AgMnTiSe<sub>4</sub> in Imma
functional: HSE06
DOS near E<sub>F</sub> (about ±0.4 eV): 0.257 states/eV per atom
maximum atom-resolved spin moment: 4.071 μ_B

ordered PbZn<sub>0.5</sub>Hg<sub>0.5</sub>Te<sub>2</sub> in Cmmm
functional: PET-MAD-S 1.6 (machine-learned potential)
remark: without LO-TO splitting
ω<sub>max</sub>(Γ): 219 cm⁻¹

In<sub>2</sub>GaSe<sub>2</sub>S in P3m1
functional: r2SCAN+D3(BJ)
m<sub>h</sub>* (harmonic average over directions): 0.294 m_e

BaSbAs in P21/m
functional: TM
calculated bandgap: 0.00 eV

K2HgCl4 in C2/m
functional: SevenNet-0+D3(BJ) (machine-learned potential)
remark: doubtful: it relaxed to a cell whose proportions differ from the given one's by over 8%
compression modulus: 22 GPa

1T-NbS<sub>2</sub>
functional: PET-OMAD-S (machine-learned potential)
remark: doubtful: it includes the strain energy of another functional's geometry
structural energy difference relative to the R3m form: 32.62 meV atom⁻¹

Cs<sub>3</sub>VO<sub>4</sub> in Imm2
functional: LAK
remark: doubtful
m<sub>h</sub>* (harmonic average over directions): 5.145 m_e

ordered KInS<sub>1.5</sub>Te<sub>0.5</sub> in C2, -1% biaxial strain in the (010) plane
functional: PBEsol
calculated minimum direct band gap: 1.770 eV

Co<sub>2</sub>PdSe<sub>4</sub> in P1, Cm order
functional: PBEsol
volume: 16.5 Å³ per atom

Fe<sub>5</sub>Ga<sub>2</sub>Si in I4/mmm, -1.5% biaxial strain in the (001) plane
functional: PBEsol
out-of-plane strain normal to (001): 1.710 %

BaMg<sub>2</sub>AsBi in P3m1
functional: HSE12
calculated bandgap: 1.32 eV

NaHg<sub>2</sub>GaS<sub>4</sub> in P1
functional: BEEF-vdW
remark: doubtful: it includes the strain energy of another functional's geometry
configurational energy (I-42m ordering taken as zero): 18.67 meV atom⁻¹

ordered Si<sub>0.75</sub>Ge<sub>0.25</sub>O<sub>2</sub> in I-42m
functional: TASK
m<sub>h</sub>* (harmonic average over directions): 2.664 m_e

AlGa2N3 in Cmc21, -3% uniaxial strain along [001]
functional: PBEsol
conduction-band effective mass: 0.24 m_e

SrCaPb in Pnma, +1.2% shear strain between [010] and [001]
functional: LDA
calculated minimum direct band gap: 0.337 eV

Ti<sub>4</sub>RuAu in P4/mmm
functional: optPBE-vdW
DOS near E<sub>F</sub> (about ±0.2 eV): 0.624 states/eV per atom

NbIr<sub>2</sub>Ni in Cmcm
functional: PBEsol
calculated density: 16.08 g/cm^3
mean nearest-neighbour distance: 2.645 angstrom
lattice parameter a: 5.473 angstrom
unit-cell edge length b: 9.317 angstrom
lattice constant c: 4.342 angstrom
⟨d⟩ from the Ni site to its 12 NNs: 2.686 angstrom

Sr3Fe2O4Cl2 in I4/mmm
functional: PBEsol
elastic stiffness c13: 40.95 GPa
elastic stiffness c33: 69.90 GPa
elastic stiffness c44: 38.88 GPa
maximum atom-resolved spin moment: 2.815 μ_B
Hill-averaged Poisson ratio: 0.235
longitudinal sound velocity v<sub>l</sub> (polycrystalline): 5.101 km/s
lab value: ordered moment 2.82 μB (for Fe)

Ti7W6O30 in P3
functional: HSE06
formation energy per atom: -2.55 eV per atom

Ga<sub>6</sub>AlP<sub>6</sub>Sb in R3m
functional: PET-MAD-S 1.6 (machine-learned potential)
G<sub>H</sub>: 44.69 GPa
Hill-averaged Young's modulus: 111.4 GPa
elastic stiffness c11: 138.1 GPa
elastic stiffness c12: 43.46 GPa
elastic stiffness c13: 35.05 GPa
elastic stiffness c33: 155.5 GPa

ordered PuAs<sub>0.75</sub>P<sub>0.25</sub> in Pm-3m, +1.5% biaxial strain in the (001) plane
functional: CHGNet 0.3.0 (machine-learned potential)
volume: 24.6 Å³ per atom

NiAu<sub>5</sub>Ag<sub>2</sub> in I4/mmm
functional: LDA
volume: 15.6 Å³ per atom

ordered Mg<sub>0.25</sub>Cd<sub>0.75</sub>Se<sub>0.25</sub>Te<sub>0.75</sub> in Cm
functional: HLE17
m<sub>h</sub>* (harmonic average over directions): 0.419 m_e

ordered Sn<sub>0.5</sub>Si<sub>6.5</sub>C in P-42m
functional: MACE-MPA-0 (machine-learned potential)
compression modulus: 76 GPa